{"formula": "MgZn2SeTeS", "sg": "Cm", "xc": "hybrid DFT (HSE06)", "formation enthalpy [eV/atom]": -0.9}
{"formula": "Hf2MoIn", "sg": "P4/mmm", "case": "at p = 6 GPa", "xc": "optB86b-vdW", "D(E) averaged from about 0.2 eV below to about 0.2 eV above EF [states/eV per atom]": 0.551, "average Fermi velocity [10⁵ m/s]": 4.337}
{"formula": "copper(I) tetracyanoborate (CuBC4N4)", "sg": "P-43m", "case": "[001] axis strained by -4.5%, remaining dimensions unchanged", "xc": "evGW0@PBEsol", "calculated lowest direct band-gap energy E_dir [eV]": 5.909}
{"formula": "Zr3Sn", "sg": "Pmmn", "xc": "hybrid DFT (HSE06)", "remark": "doubtful: it includes the strain energy of another functional's geometry", "formation enthalpy [eV/atom]": -0.4}
{"formula": "lithium tetraselenophosphate (Li3PSe4)", "sg": "Pmn21", "case": "at p = 3 GPa", "xc": "DFT-PBEsol", "min. optical phonon freq. at Γ (imag. as negative) [cm⁻¹]": 18.14, "ε∞ (isotropic average)": 5.680, "long-wavelength index of refraction (isotropic average)": 2.383}
{"formula": "Hf4SnC2As", "sg": "P-6m2", "xc": "r2SCAN-L", "D(E) averaged from about 0.2 eV below to about 0.2 eV above EF [states/eV per atom]": 0.263}
{"formula": "ordered Mg0.2Zn0.8Se0.4Te0.6", "sg": "R3m", "xc": "TASK", "CBM effective mass [mₑ]": 0.23}
{"formula": "CsLaO2", "sg": "R3m", "xc": "DFT-PBEsol", "formation enthalpy [eV/atom]": -2.6}
{"formula": "InNi2Sn", "sg": "P4/mmm", "case": "cell parameters taken from PdNi2Sn", "xc": "DFT (LDA)", "net spin moment [μB per atom]": 0.0}
{"formula": "AgSnF6", "sg": "P-1", "xc": "DFT-PBEsol", "remark": "doubtful", "unit-cell parameter a [Å]": 5.273, "lattice parameter b [Å]": 5.409, "experiment": "a = 5.204, b = 5.253, c = 5.632 Å (powder, on the paper's own axes)"}
{"formula": "YCu2Ga2", "sg": "I4/mmm", "xc": "DFT-PBEsol", "D(E) averaged from about 0.2 eV below to about 0.2 eV above EF [states/eV per atom]": 0.457, "VRH shear modulus G [GPa]": 40.98, "Hill-averaged Young's modulus [GPa]": 108.8, "elastic stiffness c11 [GPa]": 159.3, "elastic stiffness c12 [GPa]": 60.21, "elastic stiffness c13 [GPa]": 94.16}
{"formula": "MoSi2-type Au2Al", "xc": "DFT-PBEsol", "remark": "without LO-TO splitting", "ω_max(Γ) [cm⁻¹]": 200}